Crystal & Symmetry & Case & measured & Functional & Remark & Result \\
\hline
hexagonal Ta$_5$P$_6$ & P6$_3$/mcm & - & - & PBEsol & - & cell volume per atom 16.3 Å³ per atom \\
orthorhombic niobium(V) oxide (Nb$_2$O$_5$) & Pbam & - & Nb2O5 (C2/c): volume = 11.91 Å³/atom (diffraction) & SevenNet-l3i5 (machine-learned potential) & - & cell volume per atom 18.6 Å³ per atom \\
L12 NiPt$_3$ & - & - & - & r2SCAN & - & cell volume per atom 14.3 Å³ per atom \\
orthorhombic Fe$_2$CoPt & Amm2 & - & - & PBE & - & formation energy -0.09 eV/atom \\
trigonal HfSSe & P3m1 & - & - & PBE+D3(BJ) & - & isotropic shear modulus μ (Hill approximation) 27.36 GPa; Young's modulus (Voigt–Reuss–Hill average) 66.26 GPa; stiffness matrix element C11 132.3 GPa; stiffness matrix element C12 25.56 GPa; stiffness matrix element C13 8.65 GPa \\
cubic Cu$_2$AuSn & F-43m & - & - & PET-OMat-S (machine-learned potential) & without LO-TO splitting & top zone-centre optical mode 141 1/cm \\
1T-titanium diselenide & P-3m1 & -0.8% (0001) biaxial strain & - & PBE+D3(BJ) & - & N(E) within ~0.2 eV of E$_F$ 0.318 states/eV per atom; avg. Fermi velocity v$_F$ 4.361 10⁵ m/s; energy relative to the unstrained structure 1.293 meV atom⁻¹; average in-plane normal stress (+ tensile, − compressive) -1.087 GPa \\
trigonal Mg$_2$Pt$_2$TlHgSi$_2$ & P3m1 & (0001) in-plane biaxial strain of +2.4%, no out-of-plane cell relaxation & - & PBE & doubtful & energy relative to the unstrained structure 10.71 meV atom⁻¹ \\
tetragonal bismuth oxyselenide (Bi$_2$O$_2$Se) & I4/mmm & under uniaxial strain of -1.5% in the [001] direction & - & PBE+D3(BJ) & - & energy relative to the unstrained structure 1.457 meV atom⁻¹; uniaxial tensile stress (negative in compression) -1.657 GPa \\
trigonal NbW$_3$S$_7$Se & P3m1 & under uniaxial strain of +1.6% in the [11-20] direction & - & GFN1-xTB (tight binding) & - & N(E) within ~0.4 eV of E$_F$ 0.251 states/eV per atom; energy relative to the unstrained structure 2.277 meV atom⁻¹; uniaxial tensile stress (negative in compression) 2.534 GPa \\
cubic Li$_2$InSn & Fm-3m & - & - & AM05 & - & cell volume per atom 19.0 Å³ per atom \\
orthorhombic chromium vanadate (CrVO$_4$) & Cmmm & Cmmm starting structure & CrVO4 (Cmcm): volume = 11.38 Å³/atom (diffraction) & PBE & - & cell volume per atom 9.8 Å³ per atom \\
V8CN & P4/mmm & - & - & PBE & - & calculated E$_g$ 0.00 eV \\
orthorhombic Rb$_2$SnAs$_2$ & Ibam & - & - & PBEsol & - & m$_e$* 0.16 m_e \\
beta-silicon nitride & - & - & - & non-SCC DFTB (tight binding) & - & energy relative to the Fd-3m phase -727.2 meV atom⁻¹ \\
InAlPAs & Pmm2 & +4.5% shear strain between [100] and [001] & - & PBEsol & doubtful & one-third of the trace of the high-frequency dielectric tensor 10.76; static refractive index n(0) averaged over directions 3.279 \\